Simulation summary

crystal	symmetry	system	method	remark	result	expt.
iron pyroborate	P-1	r2SCAN+U relaxed structure	G0W0@HSE06	-	calculated lowest direct bandgap 5.01 eV	band gap = 3.6 eV (absorption edge from diffuse reflectance)
silver phosphate	P-43n	-	BLYP	-	formation energy per atom -1.11 eV per atom	formation enthalpy = -990 kJ/mol (cubic, 298 K)
IrSb3	Im-3	-	rVV10	-	longitudinal wave velocity v_l 4.35 km/s; v_T 2.53 km/s; θ_Debye 278 K	longitudinal speed of sound = 4675 m/s, or 4.675 km/s (skutterudite, 298 K, ultrasonic), transverse speed of sound = 2717 m/s (skutterudite, 298 K, ultrasonic), Debye temperature = 303 K (skutterudite)
Ba2YGaTe5	Cmc21	-	PBE+D3	-	atomic volume 34.4 Å^3/atom	volume = 34.73 Å³/atom (153 K, diffraction)
hexagonal chromium monohydride	-	-	RPBE	-	formation energy per atom 0.07 eV per atom	formation enthalpy = -6 kJ/mol (298 to 423 K)
honeycomb sodium iridate	-	-	B3LYP	the highest polar mode's	TO phonon frequency at Γ 548 cm-1	-
A-type praseodymium(III) oxide	-	r2SCAN-optimized structure	G0W0 and the Bethe-Salpeter equation, for the lowest exciton, which may be dark or indirect	estimated for the indirect exciton, with the direct one at 5.55 eV; 4f levels left out	calculated optical (excitonic) gap 5.17 eV	optical gap = 3.9 eV (at an unstated temperature, on a single crystal)
EuAuSb	P6_3/mmc	-	PBE+D3	-	longitudinal wave velocity v_l 3.10 km/s; v_T 1.72 km/s; θ_Debye 191 K	-